ordered Ta$_{0.5}$Nb$_{2.5}$C$_{2}$ (C2/m, No. 12) was studied in r²SCAN+rVV10, where its bulk modulus equals 256 GPa.

Within RPBE, the (111) surface plane of CrB-type tungsten monoboride is found to have an adsorption energy of O by RPBE of -0.60 eV, an adsorption energy of C by RPBE of 1.97 eV and an adsorption energy of C less that of O by RPBE of 2.57 eV.

The (01-12) surface plane of HgCaO$_{2}$ (R-3m, No. 166) was studied in DFT (r2SCAN), where its ionization potential equals 5.44 eV.

Interstitial C in Mg2InSbN4 (Pmn21) was studied in DFT (r2SCAN) (remark: with the framework broken), where its binding energy of one added C atom equals -3.31 eV.

Within DFT (r2SCAN), Ba$_{3}$NaO (Amm2, No. 38) is found to have an energy of formation of -1.09 eV per atom.

Zn$_{16}$AgY$_{2}$ (R3m, No. 160) was studied in DFT (r2SCAN), where its volume equals 15.6 Å³ per atom.

The (110) surface plane of Ir$_{4}$Tm$_{5}$Si$_{10}$ (P4/mbm, No. 127) was studied in BEEF-vdW, on RPBE's structures, where its adsorption energy of H by BEEF-vdW equals -0.49 eV, its adsorption energy of CO by BEEF-vdW equals -1.61 eV and its adsorption energy of H less that of CO by BEEF-vdW equals 1.12 eV.

Within DFT (r2SCAN), yttrium pentaborate (P2$_{1}$/c, No. 14) is found to have a volume of 9.2 Å³ per atom.

Ca$_{8}$O (Fm-3m, No. 225) (treated as non-magnetic) was studied in DFT (r2SCAN), where its volume equals 35.2 Å³ per atom.

Within r²SCANh, CdHgSeS (R3m, No. 160) is found to have a calculated least direct gap of 0.67 eV, a density of 6.47 g/cm³ and an energy above competing phases of 24 meV/atom.

Within DFT (r2SCAN), Ga$_{16}$Pd$_{7}$Hf$_{6}$ (Fm-3m, No. 225) is found to have a calculated band gap of 0.00 eV.

Within r²SCANh, SnNi$_{16}$Si$_{15}$O$_{48}$ (P1, No. 1) is found to have a band gap by r2SCANh of 4.05 eV.

Zr$_{2}$SrO$_{5}$ (Pnma, No. 62) (carriers: electrons, level: amset-hse06, length: 16, thickness: 5, oxide: 1, gates: 2, supply: 0.7, off: -8) was studied in hybrid DFT (HSE06), where its subthreshold swing of the n-type transistor equals 75 mV per decade, its drain-induced barrier lowering of the n-type transistor equals 81 mV/V, its mobility of electrons along the channel equals 7.6 cm²/(V s) and its rate at which polar phonons scatter the channel's electrons equals 197.8 per ps.

AgGeSiP$_{3}$ (Cc, No. 9) was studied in DFT (r2SCAN), where its volume equals 20.1 Å³ per atom.

Within DFT (r2SCAN), Cd$_{2}$Hg$_{2}$MgTe$_{5}$ (I-4m2, No. 119) is found to have a bulk modulus of 40 GPa.

Within DFT (r2SCAN), a neutral missing Li atom (VLi) in marcasite lithium superoxide is found to have a change of the net moment by a vacancy of 0.73 μB.

cobalt monoboride (Pnma, No. 62) (element: B, hole: whole) was studied in r²SCAN, with a whole hole, where its first inflection of the B K edge with a whole hole equals 189.0 eV, its first peak of the B K edge with a whole hole equals 189.6 eV, its cross-section at the first peak of the B K edge with a whole hole equals 2.445 Mb and its tallest peak of the B K edge with a whole hole equals 195.8 eV.

Within DFT (r2SCAN), enstatite (magnesium metasilicate) is found to have a volume of 10.4 Å³ per atom. In the lab, it shows a volume of 10.43 Å³/atom (diffraction).

Ti$_{4}$Ca$_{3}$BaO$_{12}$ (I4mm, No. 107) was studied in hybrid DFT (HSE06), where its calculated band gap equals 3.64 eV.

Within hybrid DFT (HSE06), CuMn$_{8}$Sr$_{8}$Na$_{7}$H$_{48}$ (Imm2, No. 44) (remark: the magnetic order is undecided) is found to have a net moment of 0.11 μB per atom.

Within DFT (r2SCAN), Ir$_{3}$Ni$_{5}$ (Cmmm, No. 65) is found to have a density of 15.05 g/cm³, an energy above competing phases of 67 meV/atom, a cohesive energy of 5.53 eV/atom and a states at Fermi level of 1.30 per eV per atom.

Within DFT (r2SCAN), the (100) surface of Ba(SCN)2 (C2/c) is found to have a semilocal ionisation energy of 6.85 eV and a semilocal electron affinity of 2.48 eV.

cesium strontium bromide (Pnma, No. 62) was studied in r²SCAN+rVV10, where its shear modulus equals 7 GPa and its Young's modulus equals 19 GPa.

SnLuSbO$_{6}$ (P312, No. 149) was studied in DFT (r2SCAN), where its energy of formation equals -2.33 eV per atom.